DFT-HSE06 gives Sr₃Ti₂RuO₉ (Cmmm) a mean density of states in a window of roughly ±0.4 eV centred on EF of 0.053 states/eV per atom, a DOS spin polarization near EF of -99.99 % and a highest spin magnetic moment among all atomic sites of 1.275 Bohr magnetons. r2SCAN+D3(BJ) gives the (100) surface of Zn₂SnGeAs₄ (I4̄) (11.5 Å thick film) a surface formation energy of 1.05 J/m^2. r2SCAN+SOC gives the (010) surface of V₅Ru₆Zn (Cmmm) (6.3 Å thick film) an electron work function of 4.96 eV. DFT-PBEsol gives Sr2Pt2Al3 (C2/m) a mean density of states in a window of roughly ±0.4 eV centred on EF of 0.433 states/eV per atom, a G_VRH of 40.38 GPa, a VRH Young's modulus of 102.6 GPa, a Poisson's ratio (Voigt–Reuss–Hill average) of 0.270, a polycrystalline longitudinal sound velocity of 4.261 km/s and a S-wave velocity of the polycrystalline material of 2.391 km/s. mBEEF predicts that a neutral F interstitial in SrTiF5 (C2/c) (28-atom cell, from the pure elements) (remark: doubtful: it includes the strain energy of another functional's geometry) has a ΔEf of -3.35 eV. DFT-r2SCAN predicts that Ba6MoW3O18 (R3) has an E_form of -2.91 eV/atom. DFT-PBEsol gives the (110) surface of La₃Ag₂Al₄ (C2/m) (8.5 Å thick film) a surface formation energy of 1.08 J/m^2. DFT-r2SCAN predicts that Mn substituting for Mg in CaMgGa₂ (Fm3̄m) (sublattice concentration 1/8) (remark: doubtful: the moment doesn't fit the electron count, so bands are partly filled on this k-mesh) has a total spin moment ms of the cell of 4.084 Bohr magnetons and a highest spin magnetic moment among all atomic sites of 4.124 Bohr magnetons. HSEsol gives LaYLu₂O₆ (Pmn2₁) (remark: doubtful: it includes the strain energy of another functional's geometry) a ΔE_mix vs. Pnma LaLuO₃ and Pnma YLuO₃ of 3.809 meV atom⁻¹. HSE06+D3(BJ) predicts that a neutral Hf vacancy (next to 6 Se) in Hf₃Se₄Te₂ (C2/m) (27-atom cell, chemical potentials of the pure elements) (remark: doubtful: it includes the strain energy of another functional's geometry) has a ΔEf of 7.87 eV. DFT-HSE06 gives Zn substituting for Si in thortveitite (Sc2Si2O7) (C2/m) (1 in 8) a ΔE_sub of 9.51 eV. AM05 gives Ru substituting for Fe in Zr₂Nb₃Fe (R3̄m) (sublattice concentration 1/4) a mean density of states in a window of roughly ±0.4 eV centred on EF of 0.950 states/eV per atom. DFT-r2SCAN gives the (100) surface of V₇Co (I4/mmm) (6.2 Å thick film) an electron work function of 4.79 eV. vdW-DF3-opt1 gives SnPbGeBr₆ (P312) an effective mass of electrons of 0.36 m_e. DFT-PBEsol predicts that Cu₂SnTe₃ (Cm) has a mean density of states in a window of roughly ±0.4 eV centred on EF of 0.235 states/eV per atom. r2SCAN+D3(BJ)-ATM predicts that the (010) surface of MoIr5 (C2/m) (3.8 Å film) has a mean density of states in a window of roughly ±0.2 eV centred on EF of 1.300 states/eV per atom. DFT (LDA) gives the (111) surface of L12 PtNi₃ (8.3 Å thick film) (remark: doubtful) a magnetization M of 0.56 μ_B/atom. DFT-HSE06 gives CoAl₂Si₂ (C2/m) a theoretical E_gap of 0.00 eV. SCAN+rVV10 gives Ti substituting for Bi (site 2 of 3) in Bi3InSe6 (Cm) (1 in 9) a theoretical widest band gap in the vicinity of the Fermi level of 0.516 eV and a theoretical energy gap between occupied and unoccupied states of 0.029 eV. Experiment gives Bi1.5In0.5Se3 (alloy, R-3m) a band gap of 0.6 eV (film, optical). DFT-PBEsol predicts that the (101) surface of Mn3Fe4 (I4/mmm) (8.2 Å film) has a mean density of states in a window of roughly ±0.2 eV centred on EF of 1.392 states/eV per atom, a DOS spin polarization near EF of 12.12 % and a highest spin magnetic moment among all atomic sites of 3.483 Bohr magnetons. HSEsol gives the (311) surface of IrSn₂ (Fm3̄m) (3.8 Å thick film) (remark: doubtful: it includes the strain energy of another functional's geometry) a surface formation energy of 1.33 J/m^2. DFT-HSE06 gives Ag substituting for Nb (7-fold site) in Nb5Se4 (I4/m) (1 in 15) a mean density of states in a window of roughly ±0.4 eV centred on EF of 0.354 states/eV per atom. DFT-PBEsol predicts that the (010) surface of Hf₃TaNb₂C₆ (C2/m) (14.4 Å thick film) has a mean density of states in a window of roughly ±0.2 eV centred on EF of 0.325 states/eV per atom. DFT (LDA) gives Zr₃Se₂ (Fmmm) a mean density of states in a window of roughly ±0.4 eV centred on EF of 0.563 states/eV per atom.